First-principles data

| Compound | Space group | System | Theory | Remark | Transverse speed of sound in a polycrystal [km/s] | Elastic Debye temperature [K] | measured |
|---|---|---|---|---|---|---|---|
| 3C-SiC | F-43m | - | SevenNet-0 (machine-learned potential) | - | 6.128 | 926.0 | Debye temperature = 1200 K (3C); SiC (phase not stated): transverse speed of sound = 7.5 km/s (ceramic, 298 K, hot-pressed) |
| CSi13 | R3, no. 146 | - | r²SCAN | - | 5.622 | 701.0 | - |
| GaP | R-3m | - | GFN1-xTB (tight binding) | - | 3.065 | 353.9 | GaP (F-43m): transverse speed of sound = 3.75 km/s; GaP (zincblende, F-43m): Debye temperature = 445 K |
| post-perovskite sodium magnesium fluoride | - | relaxed from Cmcm | GGA-PBEsol | - | 3.269 | 486.0 | - |
| Pb2ZrTiO6 | Cm | - | GGA-PBEsol | - | 2.002 | 281.8 | - |
| Al3As2Sb | I-4m2 | - | AM05 | - | 3.015 | 341.2 | - |
| GaAs (gallium arsenide) | Pa-3, no. 205 | with the lattice vectors of InAs | GGA-PBEsol | - | 2.408 | 264.4 | unstrained GaAs (F-43m): transverse speed of sound = 3.35 km/s (300 K), Debye temperature = 344 K (0 K) |
| zinc-blende aluminum nitride | - | - | PET-OMat-S (machine-learned potential) | - | 6.265 | 938.6 | AlN (P63mc): transverse speed of sound = 6280 m/s, or 6.28 km/s (ceramic), Debye temperature = 1150 K (298 K) |
| In2AlP3 | I-4m2 | - | GGA-PBE | - | 3.001 | 343.0 | - |
| GeSiAs2O | Cc, no. 9 | - | GGA-PBEsol | - | 2.399 | 287.7 | - |
| BaHfS3 | I4/mcm | - | GGA-PBEsol | - | 2.548 | 294.2 | - |
| HfGeO4 (hafnium germanate) | Cmmm, no. 65 | - | DFT-LDA | - | 3.751 | 564.1 | - |
| SrCaZr2O6 | Cmmm | - | r²SCAN+rVV10 | - | 4.429 | 615.0 | - |
| Ga4P3Sb | Amm2, no. 38 | - | DFT-LDA | - | 3.139 | 371.2 | - |
| Mg (magnesium) | Fm-3m, no. 225 | - | DFT-LDA | - | 3.147 | 375.8 | Mg (P63/mmc): transverse speed of sound = 3050 m/s, or 3.05 km/s (298 K, annealed); Mg (hexagonal, P63/mmc): Debye temperature = 330 K |
| SnCdMg2O4 | Pm, no. 6 | - | rev-vdW-DF2 | - | 2.637 | 375.1 | - |
| HfZrN2 | Fdd2 | - | PET-OMat-S (machine-learned potential) | - | 3.698 | 534.9 | - |
| ZnMg5Se6 | Cmmm, no. 65 | - | GGA-PBEsol | - | 3.100 | 377.2 | - |
| fcc scandium | - | - | GGA-PBE | - | 2.679 | 306.6 | Sc (P63/mmc): transverse speed of sound = 3.07 km/s (polycrystal, transducer transit time), Debye temperature = 360 K (compiled low-temperature limit) |
| Al2Ga2AsSb3 | R3m, no. 160 | - | DFT-LDA | - | 2.676 | 296.5 | - |
| Sc2CdS4 | Ama2, no. 40 | - | MACE-MPA-0 (machine-learned potential) | - | 2.697 | 316.0 | - |
| Al2GaScN4 | Pm, no. 6 | - | GGA-PBEsol | - | 4.489 | 660.4 | - |
| Si (silicon) | - | - | PET-OMat-S (machine-learned potential) | - | 5.118 | 616.7 | transverse speed of sound = 5.34 km/s, Debye temperature = 658 K (value at 0 K) |
| HfSiSe (hafnium silicon selenide) | P4/nmm, no. 129 | - | GGA-PBEsol | doubtful | 3.111 | 394.7 | - |
| In2BP2As | Imm2, no. 44 | - | DFT-LDA | - | 3.026 | 367.3 | - |
| HgMnRbCsF6 | P42/mmc, no. 131 | - | MACE-MPA-0+D3(BJ) (machine-learned potential) | - | 2.171 | 277.1 | - |
| NbTaC | P3m1, no. 156 | - | GGA-PBE | - | 3.329 | 457.4 | - |
| Al2PAs | Pmn21, no. 31 | - | GGA-PBEsol | - | 3.726 | 443.1 | - |
| GaBP2 | R3m, no. 160 | - | GGA-PBE | - | 4.542 | 591.8 | - |
| Zn2CdMgS4 | Amm2, no. 38 | - | GGA-PBEsol | - | 2.500 | 301.3 | - |
| BiNbO4 | Cmmm | - | GGA-PBE | - | 2.789 | 380.9 | - |
| AlGaIn2P4 | P-4m2, no. 115 | - | GGA-PBE | - | 3.117 | 360.3 | - |